First-principles data

HSE06 predicts that ZnCaGe [P63/mmc] has a volume of 22.0 Å^3/atom.

SCAN predicts that Ca2CdP2 [P3m1] has a volume of 24.1 Å^3/atom. Experiment gives Ca2CdP2 (Cmc21) a volume of 23.95 Å³/atom (296 K, diffraction).

PBEsol+D3(BJ) predicts that elemental nitrogen [C2/c] (at 8 GPa) has a volume of 12.1 Å^3/atom.

PBEsol gives Sc4GeSe2O [P2/m] a volume of 17.6 Å^3/atom.

PBEsol gives ZnAu2GeTe4 [I-42m] a volume of 29.5 Å^3/atom.

HSE06 predicts that HfBi2MgO6 [R3] has a volume of 13.7 Å^3/atom.

r²SCAN gives RbClF6 [R-3m] (remark: doubtful: two programs disagree under PBEsol) a volume of 15.7 Å^3/atom.

r²SCAN gives barium metagermanate [R-3] (-0.5% biaxial strain in the (11-20) plane) a volume of 14.1 Å^3/atom.

r²SCAN+rVV10 gives CoGa2 [P4/mmm] (-1% biaxial strain in the (110) plane) a volume of 14.3 Å^3/atom.

SCAN gives PtPdGe [F-43m] a volume of 16.1 Å^3/atom.

Stillinger-Weber (force field) gives Zn2SeTe [P-4m2] (+1% uniaxial strain along [001]) a volume of 25.7 Å^3/atom.

vdW-DF3-opt2 predicts that germanium diphosphide [Pa-3] has a volume of 17.8 Å^3/atom.